Simulation summary

r2SCAN+rVV10 gives the (110) Li2CaI4 surface (Cmmm) an ionization energy of 6.04 eV.
r²SCAN predicts that Th3Co2Tl2 (Cmmm) has a volume of 23.9 Å³/atom.
HSE06 gives inverse spinel Mg2SnO4 (Imma) a theoretical least direct gap of 4.48 eV.
r²SCAN predicts that RhAl2 (Fd-3m) has a density of 5.84 g/cm³, an energy above competing phases of 33 meV/atom, a cohesive energy of 5.05 eV/atom and a states at Fermi level of 0.37 per eV per atom.
r²SCAN gives Fe6Ge5 (C2/m) a density of 7.99 g/cm³, an energy above competing phases of 102 meV/atom, a cohesive energy of 4.26 eV/atom and a states at Fermi level of 0.39 per eV per atom.
r²SCAN gives Fe13Ti7O30 (P1) a shear modulus of 67 GPa and a Young's modulus of 181 GPa.
r²SCAN predicts that the (100) surface of Mn3Fe (Immm) has a surface energy of 1.81 J/m2.
In experiments on ZnGa2Te4 (alloy, I-42m), the bulk modulus is 39.8 GPa (295 K, diamond-anvil X-ray diffraction to 12.1 GPa). the RPA on the bulk modulus (on r2SCAN's orbitals) predicts that defect chalcopyrite ZnGa2Te4 (I-4) has a bulk modulus by the RPA of 37.4 GPa.
Experiment gives Y2Cu2O5 (Pna21) a formation enthalpy of -2210 kJ/mol (powder, 298.15 K). HSE06 predicts that Y2Cu2O5 (Pna21) has an energy of formation of -2.38 eV/atom.
r²SCAN predicts that Rb3Mg2H7 (I4/mmm) has a volume of 15.8 Å³/atom.
r²SCAN gives ZrRh3Ge2 (P21/m) a shear modulus of 66 GPa and a Young's modulus of 179 GPa.
r2SCAN+rVV10 gives the (210) NaCl-type SnSe surface (remark: perhaps lowered by a distortion) a surface energy of 0.34 J/m2.